Within DFT-PBEsol, hexagonal tungsten mononitride [P$\bar{6}$m2] is found to have an elastic constant C33 of 747.9 GPa and an elastic constant C44 of 128.7 GPa.
HfZrSe4 [I-4m2] (-1.5% uniaxial strain along [001]) was studied in DFT-PBE (remark: without LO-TO splitting), where its highest zone-center phonon equals 203 cm-1.
ZrTi$_{3}$O$_{8}$ [Cm] (-2% biaxial strain in the (100) plane) was studied in DFT-PBE (remark: doubtful), where its electron effective mass equals 1.87 m_e.
MnP-type IrSi [Pnma] was studied in DFT-PBE, where its volume equals 14 Å³/atom. Experiment gives IrSi (Pnma) a volume of 13.99 Å³/atom (diffraction).
Ni$_{6}$BSi$_{2}$ [P$\bar{6}$2m] (+0.8% biaxial strain in the (10-10) plane) was studied in DFT-PBEsol, where its volume equals 10 Å³/atom. Experimentally, unstrained Ni6BSi2 (P-62m) has a volume of 10.38 Å³/atom (diffraction).
GaAlAsSb [P3m1] (-1.6% biaxial strain in the (0001) plane) was studied in PET-OMat-S (machine-learned potential), where its energy relative to the unstrained cell equals 5.662 meV/atom and its mean in-plane stress, positive in tension equals -2.155 GPa.
Within DFT-PBEsol, HfVCN [P3m1] is found to have a mean Fermi velocity of 4.377 10⁵ m/s.
Within PBE+D3(BJ), zirconium tetraiodide (ZrI$_{4}$) [P2/c] is found to have a lattice constant a of 7.162 Å, a lattice constant b of 8.343 Å, a lattice constant c of 7.010 Å, a density of 5.005 g/cm³, a mean distance to the nearest neighbour of 2.779 Å and a β of the conventional cell of 108.5 °. Measurements on it find a density of 4.793 g/cm³ (monoclinic).
I8 Nb1 Ti1 [C2, #5] was studied in PBE+D3(BJ), where its density equals 5.324 g/cm³, its mean distance to the nearest neighbour equals 2.687 Å, its lattice constant a equals 13.09 Å, its lattice constant b equals 8.026 Å, its lattice constant c equals 6.863 Å and its β of the conventional cell equals 90.66 °.
Within rev-vdW-DF2, AlBNP [P$\bar{6}$m2] is found to have a density of states within about 0.2 eV of the Fermi level of 0.511 states/eV per atom and a mean Fermi velocity of 3.683 10⁵ m/s.
Within PBE+D2, Heusler MnCo$_{2}$Sb is found to have a magnetic moment of 1.5 μB/atom.
Ga$_{5}$As$_{4}$Sb [Cm] (+3% uniaxial strain along [010]) was studied in GFN1-xTB (tight binding), where its energy relative to the unstrained cell equals 4.708 meV/atom and its uniaxial stress, positive in tension equals 1.959 GPa.
Within PBE+D3(BJ), In8TeSSe6 [R3m] (-1% biaxial strain in the (0001) plane) is found to have a volume of 29 Å³/atom.
silver indium molybdate (AgInMo$_{2}$O$_{8}$) [I$\bar{4}$] (at 5 GPa) was studied in DFT-PBE, where its volume equals 12 Å³/atom.
SrPbZrRuO6 [Pmmm] was studied in SevenNet-0 (machine-learned potential), where its volume equals 14 Å³/atom.
Within r2SCAN+D3(BJ), cubic lithium iodide is found to have a volume of 26 Å³/atom. Experimentally, LiI (Fm-3m) has a volume of 27.00 Å³/atom (diffraction).
GeSi5 [Imm2] was studied in DFT (LDA), where its volume equals 20 Å³/atom.
Within DFT (r2SCAN), tantalum arsenide (TaAs) [I4$_{1}$md] is found to have a volume of 17 Å³/atom.
33R-silicon carbide (-3% uniaxial strain along [11-20]) was studied in PET-OMat-S (machine-learned potential), where its volume equals 10 Å³/atom. In the lab, unstrained SiC (P3m1) shows a volume of 10.34 Å³/atom (diffraction).
Within DFT-PBE, TaWMo$_{2}$P$_{4}$ [Cm] (+1% biaxial strain in the (100) plane) is found to have a lattice constant a of 8.555 Å, a lattice constant b of 3.289 Å, a lattice constant c of 8.683 Å, a density of 9.335 g/cm³, a mean distance to the nearest neighbour of 2.472 Å and a shortest distance from Mo to its first shell of neighbours of 2.468 Å.
Within DFT (r2SCAN), ScIn$_{2}$GaO$_{6}$ [R3] is found to have an electron effective mass of 0.30 m_e.
Ag$_{4}$PdNiSn$_{2}$ [Pm] (-2% biaxial strain in the (001) plane) was studied in PBE+rVV10L, where its density of states within about 0.2 eV of the Fermi level equals 0.405 states/eV per atom.
Within DFT (r2SCAN), B1 yttrium bismuthide is found to have a volume of 32 Å³/atom.
LaAl3O6 [P3m1] was studied in DFT-PBEsol, where its formation energy equals -2.7 eV/atom.